When BiFeO3 (space group #167) is calculated with BEEF-vdW, the electronic density of states near the Fermi level (within about 0.4 eV) is 0.578 states/eV per atom, the spin polarization near the Fermi level is -53.34 % and the maximum spin magnetic moment on a single atom is 3.357 Bohr magnetons. Measurements on BiFeO3 (R3c) find an ordered moment of 3.9 μB (for Fe, give or take 0.2, including the spin that spreads onto neighbouring oxygen, at 5 K, by inelastic neutron scattering, on a single crystal).
We ran rVV10 on SnPb2GeSe8 (space group P2/m) and found that its electronic density of states near the Fermi level (within about 0.4 eV) is 0.439 states/eV per atom and its maximum phonon frequency at Γ (simulation cell) is 207.0 cm^-1.
We ran HSE03 on Zr8Co2NiPd (space group P422) and found that its electronic density of states near the Fermi level (within about 0.4 eV) is 0.960 states/eV per atom.
When Nb10CoRh (space group #12) (-1.5% biaxial strain in the (100) plane) is calculated with DFT-r2SCAN, the electronic density of states near the Fermi level (within about 0.4 eV) is 0.871 states/eV per atom, the energy relative to the unstrained structure is 6.591 meV/atom and the direction-averaged in-plane stress σip (positive for tension) is -4.059 GPa.
When MgInZr8Ag2 (space group #139) is calculated with optB88-vdW, the electronic density of states near the Fermi level (within about 0.4 eV) is 0.912 states/eV per atom.
When Hf3Rh6ZnGa2 (space group #71) is calculated with HSE12, the electronic density of states near the Fermi level (within about 0.4 eV) is 0.395 states/eV per atom.
We ran DFT-r2SCAN on NbWRu6Si4 (space group #139) (+1% uniaxial strain along [001], other dimensions held) and found that its electronic density of states near the Fermi level (within about 0.4 eV) is 0.484 states/eV per atom, its energy relative to the unstrained structure is 1.764 meV/atom and its uniaxial stress (+ tensile, − compressive) is 4.170 GPa.
When TiMo3S6Te2 (space group #156) (on the lattice of ZrMo3S6Te2) is calculated with r²SCAN+D3(BJ), the electronic density of states near the Fermi level (within about 0.4 eV) is 0.228 states/eV per atom, the spin polarization near the Fermi level is 8.08 % and the maximum spin magnetic moment on a single atom is 0.082 Bohr magnetons.
When ScInZr4N6 (space group #12) is calculated with GAM, the electronic density of states near the Fermi level (within about 0.4 eV) is 0.239 states/eV per atom.
When Ti2TaAl9 (space group #69) is calculated with BEEF-vdW, the electronic density of states near the Fermi level (within about 0.4 eV) is 0.361 states/eV per atom.
We ran DFT-PBEsol on Pd2Ag2Ga (space group Fmmm) and found that its electronic density of states near the Fermi level (within about 0.4 eV) is 0.275 states/eV per atom and its maximum phonon frequency at Γ (simulation cell) is 230.2 cm^-1.
We ran SOGGA on Rh2IrCu3 (space group #38) and found that its electronic density of states near the Fermi level (within about 0.4 eV) is 1.097 states/eV per atom.
When Ti3AgN2 (space group #194) is calculated with HISS+SOC (remark: doubtful: the average over energy may be far from the value at the Fermi level itself, and can even change the other way), the electronic density of states near the Fermi level (within about 0.4 eV) is 0.424 states/eV per atom.
When Nb4S5Se3 (space group Cm) is calculated with rVV10, the electronic density of states near the Fermi level (within about 0.4 eV) is 0.717 states/eV per atom.
When Nb6IrPt (space group #200) is calculated with DFT-PBEsol, the electronic density of states near the Fermi level (within about 0.4 eV) is 0.894 states/eV per atom, the GH is 99.89 GPa, the E_VRH is 262.3 GPa, the maximum phonon frequency at Γ (simulation cell) is 284.8 cm^-1, the formation energy referenced to the Pm-3n phases of Nb3Pt and Nb3Ir is -3.220 meV/atom and the VRH Poisson's ratio is 0.313.
When Co4SiGe (space group P4/mmm) is calculated with DFT-PBEsol, the electronic density of states near the Fermi level (within about 0.4 eV) is 1.524 states/eV per atom, the maximum phonon frequency at Γ (simulation cell) is 430.1 cm^-1 and the formation energy referenced to the Fm-3m phases of Co2Si and Co2Ge is 0.069 meV/atom.
When Fe2Sb (space group P4/nmm) is calculated with DFT-r2SCAN, the electronic density of states near the Fermi level (within about 0.4 eV) is 0.482 states/eV per atom, the spin polarization near the Fermi level is -27.70 %, the maximum phonon frequency at Γ (simulation cell) is 283.9 cm^-1 and the maximum spin magnetic moment on a single atom is 2.897 Bohr magnetons.
When LuWO4 (space group #13) (+0.8% biaxial strain in the (010) plane) is calculated with DFT-HSE06, the electronic density of states near the Fermi level (within about 0.4 eV) is 0.223 states/eV per atom, the energy relative to the unstrained structure is 1.328 meV/atom and the direction-averaged in-plane stress σip (positive for tension) is 2.193 GPa.
We ran DFT-r2SCAN on θ-MnN (space group #139) (+0.8% biaxial strain in the (001) plane) and found that its electronic density of states near the Fermi level (within about 0.4 eV) is 0.298 states/eV per atom, its maximum phonon frequency at Γ (simulation cell) is 563.9 cm^-1, its maximum spin magnetic moment on a single atom is 3.468 Bohr magnetons, its energy relative to the unstrained structure is 1.487 meV/atom and its direction-averaged in-plane stress σip (positive for tension) is 3.183 GPa. Experimentally, unstrained MnN (theta-MnN, tetragonally distorted NaCl type, I4/mmm) has an ordered moment of 3.3 μB (for Mn, 300 K, neutron powder diffraction).
We ran DFT-HSE06 on Ba6Sr2CaZn3 (space group #35) and found that its electronic density of states near the Fermi level (within about 0.4 eV) is 1.005 states/eV per atom, its GH is 8.65 GPa, its E_VRH is 21.15 GPa, its maximum phonon frequency at Γ (simulation cell) is 122.0 cm^-1, its VRH Poisson's ratio is 0.223 and its longitudinal sound speed in the polycrystalline material is 2.584 km/s.
We ran optB88-vdW on TaVGa2 (space group #6) and found that its electronic density of states near the Fermi level (within about 0.4 eV) is 0.448 states/eV per atom.
We ran DFT-r2SCAN on La2Pt2Cd (space group #12) and found that its electronic density of states near the Fermi level (within about 0.4 eV) is 0.645 states/eV per atom and its maximum phonon frequency at Γ (simulation cell) is 149.7 cm^-1.
We ran DFT-PBEsol on VMoSi4 (space group #12) and found that its electronic density of states near the Fermi level (within about 0.4 eV) is 0.334 states/eV per atom, its GH is 160.9 GPa, its E_VRH is 381.3 GPa, its VRH Poisson's ratio is 0.185, its longitudinal sound speed in the polycrystalline material is 8.652 km/s and its transverse elastic wave velocity in the polycrystal is 5.378 km/s.
We ran TPSS on Ta3NbHf2C6 (space group #156) (on the lattice of Ta3NbTi2C6) and found that its electronic density of states near the Fermi level (within about 0.4 eV) is 0.278 states/eV per atom.
When VOCl (space group #59) is calculated with rVV10, the electronic density of states near the Fermi level (within about 0.4 eV) is 0.679 states/eV per atom, the spin polarization near the Fermi level is 99.96 % and the maximum spin magnetic moment on a single atom is 1.615 Bohr magnetons. When it is measured, the ordered moment is 1.48 μB (orthorhombic, for V, 4 K).
We ran MS-PBEl on TiNbB2 (space group #6) and found that its electronic density of states near the Fermi level (within about 0.4 eV) is 0.384 states/eV per atom and its formation energy referenced to the Cmcm phases of NbB and TiB is -8.161 meV/atom.
When LaAuZn2In (space group F222) is calculated with AM05, the electronic density of states near the Fermi level (within about 0.4 eV) is 0.634 states/eV per atom.
When Mg2Y2LuIn (space group #164) is calculated with DFT-HSE06, the electronic density of states near the Fermi level (within about 0.4 eV) is 0.567 states/eV per atom, the maximum phonon frequency at Γ (simulation cell) is 240.1 cm^-1 and the formation energy referenced to the P-3m1 phases of Mg2Y3In and Mg2Lu3In is -7.435 meV/atom.
When NaSe (space group #189) is calculated with r²SCAN+D4, the electronic density of states near the Fermi level (within about 0.4 eV) is 0.360 states/eV per atom.
We ran DFT-r2SCAN on AlIn3AsBi3 (space group Pmm2) and found that its electronic density of states near the Fermi level (within about 0.4 eV) is 0.060 states/eV per atom, its maximum phonon frequency at Γ (simulation cell) is 291.3 cm^-1 and its formation energy referenced to the Pmm2 phases of Al4AsBi3 and In4AsBi3 is 7.646 meV/atom.
When Lu6CoRhNi4 (space group I4/mmm) is calculated with vdW-DF-cx, the electronic density of states near the Fermi level (within about 0.4 eV) is 0.635 states/eV per atom, the spin polarization near the Fermi level is 0.45 % and the maximum spin magnetic moment on a single atom is 0.567 Bohr magnetons.
We ran DFT-PBEsol on In6SbPTe4 (space group #12) and found that its electronic density of states near the Fermi level (within about 0.4 eV) is 0.311 states/eV per atom, its GH is 26.00 GPa, its E_VRH is 67.27 GPa, its VRH Poisson's ratio is 0.294, its longitudinal sound speed in the polycrystalline material is 3.595 km/s and its transverse elastic wave velocity in the polycrystal is 1.943 km/s.